Experimentally, unstrained Ni2B (I4/mcm) has a volume of 8.82 Å³/atom (diffraction). When Ni2B [I4/mcm] (+1% biaxial strain in the (110) plane) is calculated with PET-OMat-S (machine-learned potential), the V/N is 9 Å^3/atom.
We ran GFN1-xTB (tight binding) on NbS₄W [Cm, #8] ((100) plane strained biaxially by +2.4%) and found that its V/N is 17 Å^3/atom.
As measured, unstrained CSi (F-43m) has a volume of 10.35 Å³/atom (diffraction). We ran MACE-MPA-0 (machine-learned potential) on 3C-CSi [F4̄3m, #216] ((001) plane strained biaxially by +1%) and found that its V/N is 11 Å^3/atom.
We ran PBEsol on Co4Pd3Ni [Amm2] (-1% biaxial strain in the (001) plane) and found that its V/N is 12 Å^3/atom.
We ran PBE on GaAl2As3 [P3m1] and found that its V/N is 24 Å^3/atom.
When Al₂Ga₃InP₆ [P4̄m2, #115] ((110) plane strained biaxially by -1%) is calculated with PBEsol, the V/N is 21 Å^3/atom.
When CoIrNiSi₆ [P3m1, #156] is calculated with MACE-MPA-0 (machine-learned potential), the V/N is 14 Å^3/atom.
As measured, unstrained CdTe (F-43m) has a volume of 34.01 Å³/atom (diffraction). We ran revPBE on wurtzite CdTe [P63mc] (+1% biaxial strain in the (0001) plane) and found that its V/N is 38 Å^3/atom.